Lattice constant c, by material and method

URe2 (P63/mmc). Calculations give 8.151 Å with DFT-r2SCAN and 8.122 Å with DFT-PBEsol. Measurements give 8.561 Å (MgZn2 type, high-temperature form) and 8.501 Å (MgZn2 type, high-temperature form, above 180 C).

NaY3SiS7 (P63). Calculations give 5.688 Å with DFT-HSE06. In the lab it is 5.706 Å (diffraction).

GaS (R-3m). Calculations give 23.21 Å with r²SCAN+D3(BJ), 23.07 Å with PBE+D3(BJ), 23.22 Å with rVV10, 23.25 Å with r²SCAN+rVV10 and 23.7 Å with HSE06+D3. Experiment gives 23.45 Å (3-layer polytype, powder X-ray diffraction).

Ca2Pd3Ge (R-3m). Calculations give 12.32 Å with DFT-r2SCAN, 12.24 Å with DFT-PBEsol and 12.41 Å with DFT-PBE. Experiment gives 12.167 Å (single crystal, single-crystal X-ray diffraction).

La3Au2 (P4/mbm). Calculations give 4.034 Å with DFT-r2SCAN. Measurements give 4.062 Å (single crystal, 295 K, single-crystal X-ray diffraction).

YCuSn (P63mc). Calculations give 7.185 Å with DFT-PBEsol and 7.319 Å with DFT-r2SCAN. Experiment gives 7.274 Å (powder and single-crystal XRD).

LaMn2Ni3 (P6/mmm). Calculations give 3.914 Å with DFT-PBEsol. Measurements give 4.145 Å (CaCu5 type, powder, nominal composition, neutron diffraction).

TmNi2Al3 (P6/mmm). Calculations give 4.055 Å with DFT-PBE. Measurements give 4.037 Å (HoNi2.6Ga2.4 type).